Calculated properties

## PdCl2 (P42/mnm)
r2SCAN+rVV10 results
enthalpy of formation: -0.65 eV per atom
experiment: PdCl2 (phase not stated): formation enthalpy = -184 kJ/mol, or -0.636 eV/atom (298 K)

## Tl4WO5 (#9)
r2SCAN meta-GGA results
ρ_calc: 7.38 g/cm3
cohesion energy: 4.45 eV per atom

## lithium nickel oxide (LiNiO2) (#15)
HSE06 hybrid DFT results
calculated minimum direct band gap: 2.28 eV
ρ_calc: 4.91 g/cm3
experiment: LiNiO2 (R-3m): band gap = 0.4 eV (powder); LiNiO2 (layered, R-3m): density = 4.7 g/cm³

## Ti2Ag3 (I4/mmm), no spin
r2SCAN meta-GGA results
bulk elastic modulus: 110 GPa

## potassium hydrogen sulfate (KHSO4) (#4)
r2SCAN+rVV10 results
cell volume per atom: 13.3 Å3/atom
experiment: KHSO4 (Pbca): volume = 13.95 Å³/atom (diffraction)

## TlLu3Sc4O12 (Pm)
r2SCAN meta-GGA results
net magnetic moment μ: 0.00 μB/atom

## ScCr2AsO8 (#44)
r2SCAN meta-GGA results
cell volume per atom: 10.0 Å3/atom

## FeGa2Se4 (I-4)
r2SCAN meta-GGA results
site magnetic moment (max.): 3.35 μB
saturation magnetization: 0.00 T
E(lowest non-FM order) − E(FM): -5 meV per magnetic atom